How well do first-principles methods describe SrV3O7 (Pmmn)?

Volume: experiment: 13.38 Å³/atom (100 K, diffraction); 13.41 Å³/atom (200 K, diffraction); 13.44 Å³/atom (250 K, diffraction) | calculated: HSE06 13.95 Å³/atom; r²SCAN+U 13.57 Å³/atom; r²SCANh 13.49 Å³/atom; PBE+U 14.65 Å³/atom; r2SCAN 13.53 Å³/atom